## Cs2PtP2 (Cmcm)
r²SCAN+rVV10 results
splitting of the top two valence bands: 0.66 eV

## C14H19NO2 (P2_1)
r²SCAN+rVV10 results
mean Bader effective charge QB of C: 0.15 e
mean Bader effective charge QB of H: 0.09 e
mean Bader effective charge QB of O: -1.23 e
mean Bader effective charge QB of N: -1.35 e

## Zr3CrAl3Ge2 (P-62m)
DFT-r2SCAN results
V/N: 17.4 Å³ per atom

## WAlSi (P3_212)
DFT-r2SCAN results
absorption cross section per particle volume (C_abs/V) for a small sphere immersed in water, 400 to 700 nm: 7.5 μm²/μm³
absorption cross section per particle volume (C_abs/V) for a small sphere immersed in water, 700 to 1350 nm: 4.2 μm²/μm³

## Er2Ni3B6 (Cmmm)
DFT-r2SCAN results
Er 5d projected DOS at the Fermi level (states/eV per Er atom): 0.42
Ni 3d projected DOS at the Fermi level (states/eV per Ni atom): 0.51
B 2p projected DOS at the Fermi level (states/eV per B atom): 0.17

## CsGaH4 (P4_2/nmc)
DFT-r2SCAN results
heat of formation: -0.28 eV/atom

## SnNb6S8 (P-3)
DFT-r2SCAN results
V/N: 18.1 Å³ per atom

## Cs2U3PuO12 (R-3m)
DFT-r2SCAN results
separation of the two highest valence bands in the VBM spin channel: 0.22 eV
separation of the valence-band edges of the two spin channels: 1.20 eV

## ZnSn(SO4)3 (R3c)
DFT-r2SCAN results
density ρ: 3.36 g/cm3

## rutile-type NiF2
r²SCAN+U results
stiffness matrix element C11: 146 GPa
stiffness matrix element C12: 117 GPa
stiffness matrix element C13: 94.9 GPa
stiffness matrix element C33: 221 GPa
stiffness matrix element C44: 45.6 GPa
stiffness matrix element C66: 103 GPa
observed: C11 = 145 GPa (300 K, ultrasonic pulse superposition), C12 = 110.4 GPa (300 K, ultrasonic pulse superposition), C13 = 90.9 GPa (300 K, ultrasonic pulse superposition), C33 = 220.8 GPa (300 K, ultrasonic pulse superposition), C44 = 46.5 GPa (300 K, ultrasonic pulse superposition), C66 = 99.4 GPa (300 K, ultrasonic pulse superposition)

## Ba3Ga2Sn2 (Immm)
DFT-r2SCAN results
real permittivity ε′ at 633 nm: 9.2
imaginary part of the dielectric constant at a wavelength of 633 nm: 15

## Ba2MgAu3Zn4 (P-4m2)
DFT-r2SCAN results
CIE L*: 84
CIELAB a* (+ red, − green): 3
CIELAB b* (+ yellow, − blue): 8
C* (CIELAB color): 8

## RuAsPo (P2_1/c)
DFT-r2SCAN results
number of 4d electrons per ruthenium atom in filled states: 7.4
band center ε_4d − E_VBM of occupied Ru states: -2.17 eV
number of 4s electrons per arsenic atom in filled states: 1.7
band center ε_4s − E_VBM of occupied As states: -10.95 eV
number of 4p electrons per arsenic atom in filled states: 3.3
band center ε_4p − E_VBM of occupied As states: -3.38 eV

## CsLiNpTe3 (Cmcm)
r²SCAN+rVV10 results
electron effective mass me* along the a direction: 1.9 m_e
electron effective mass along the b axis: 39 m_e

## RaPb2Se3 (Immm)
r²SCAN+rVV10 shifted to the HSE06 gap results
calculated E_onset − Eg: 0.13 eV
optical absorption edge at 10 μm⁻¹ (direct transitions only): 2.22 eV
direct contribution to the absorption coefficient at 589 nm: 2.1 per μm
maximum theoretical PV efficiency for a 0.5-micrometer-thick absorber (direct absorption only): 19.6 %

## C18H12F4I2N2 (P-1)
r²SCAN+rVV10 results
density-of-states mass of conduction electrons: 2.3 m_e
effective density of states in the conduction band at 300 K: 8.8e+19 per cm³
energy offset of the second conduction band from the first: 0.32 eV
mh: 3.8 m_e
valence-band density-of-states effective mass: 5.4 m_e
hole effective density of states (Nv) at 300 K: 3.2e+20 per cm³

## Ba4AgTi3O12 (Im-3m)
DFT-r2SCAN results
interband imaginary permittivity ε″ at 3 eV: 1.8
interband imaginary permittivity ε″ at 5 eV: 5.7

## BaSrGa2Al2 (P4mm)
DFT-r2SCAN results
average Bader volume of Ba: 31.2 Å^3
average Bader volume of Sr: 23.1 Å^3
average Bader volume of Ga: 35.1 Å^3
average Bader volume of Al: 17.2 Å^3

## Na2YScS4 (P2/m)
DFT-r2SCAN results
hole effective mass along the a axis: 0.60 m_e
hole effective mass along [010]: 0.65 m_e
hole effective mass perpendicular to the ab plane: 4.8 m_e

## Ti2CoGa3 (P6_3/mmc)
DFT-r2SCAN results
DOS at the Fermi level: 0.39 per eV per atom

## ScZrS3 (P2_1/m)
DFT-r2SCAN results
Vzz at the Sc nucleus: -0.86 ×10²¹ V/m²
Sc quadrupolar asymmetry parameter ηQ: 0.08
magnitude of the Sc quadrupole coupling constant: 4.58 MHz
highest nuclear quadrupole resonance frequency of scandium: 0.981 MHz
Vzz at the Zr nucleus: -2.68 ×10²¹ V/m²
Zr quadrupolar asymmetry parameter ηQ: 0.78

## CmAuAl4Ge2 (R-3m)
DFT-r2SCAN results
average interband contribution to Im(ε) in the 800–2500 nm range: 15

## Si(NH3)2F4·2NH3 (Cmce)
r²SCAN+rVV10 results
nearest-neighbour bond length d(N–H): 1.02 Å
nearest-neighbour bond length d(Si–F): 1.69 Å

## Ba3Sr8Ca3 (C2/m)
DFT-r2SCAN results
DOS at the Fermi level: 0.87 per eV per atom